First-principles data

At the PBEsol level, rocksalt SnAs (P = 1.5 GPa) shows a D(E) averaged from about 0.2 eV below to about 0.2 eV above EF of 0.313 states/eV per atom, an avg. Fermi velocity vF of 15.02 10⁵ m/s, an intraband plasma frequency ωp (isotropic average) of 9.031 eV and a direction-averaged ρλ of 9.128 10⁻¹⁶ Ω m².
According to r2SCAN, VGeSi (P4/nmm, #129) has a ΔHf of -0.22 eV per atom.
At the GW (G0W0@PBE) level, zinc-blende ZnS (F-43m) shows a calculated VBM–CBM gap of 3.24 eV. Experiment gives it a band gap of 3.6 eV (β, 0 K).
According to PBEsol, TiNbN2 (P-3m1, #164) has a D(E) averaged from about 0.2 eV below to about 0.2 eV above EF of 0.377 states/eV per atom, a VRH shear modulus G of 166.4 GPa, a modulus of elasticity (Hill average) of 424.6 GPa, a c11 of 586.1 GPa, a c12 of 193.7 GPa and a c13 of 159.6 GPa.
According to PBEsol, K4CdSb2 (R-3m, #166) (remark: without LO-TO splitting) has a highest Γ-point phonon frequency of 222 cm-1.
At the PBEsol level, Al2PAs (P3m1, #156) (under biaxial strain of +2.4% in the (0001) plane) shows a unit-cell parameter a of 4.026 Å, a cell parameter along the c axis of 6.386 Å, a theoretical density of 2.962 g/cm³, a mean nearest-neighbour distance of 2.415 Å, a minimum first-shell coordination distance d_min of P of 2.381 Å and a longest P–neighbour distance in the first coordination sphere of 2.430 Å.
According to PBEsol, wurtzite ZnO (P63mc) (at 5 GPa) has a volume of 11.5 Å³/atom. In the lab, ZnO (P63mc) at ambient pressure shows a volume of 11.90 Å³/atom (293 K, diffraction).
At the PBEsol level, sinoite (Si2N2O) (P = 6 GPa) shows a calculated VBM–CBM gap of 5.35 eV.
According to PET-OMat-S (machine-learned potential), AuCu3-type YIn3 (under biaxial strain of -0.5% in the (001) plane) has an E_strain of 0.190 meV atom⁻¹ and a mean in-plane stress σ∥ (positive = tensile) of -0.260 GPa.
At the BLYP level, A15 V3Ir (Pm-3n) shows a ΔHf of -0.51 eV per atom.
At the PBEsol level, C (Fd-3m, #227) (under biaxial strain of -0.8% in the (001) plane) (remark: without LO-TO splitting) shows a highest Γ-point phonon frequency of 1331 cm-1. Experimentally, unstrained C (diamond, Fd-3m) has a highest zone-centre phonon of 1332 cm⁻¹ (single crystal, Raman).
At the WC level, TaGe (P63/mmc) shows a D(E) averaged from about 0.2 eV below to about 0.2 eV above EF of 0.862 states/eV per atom.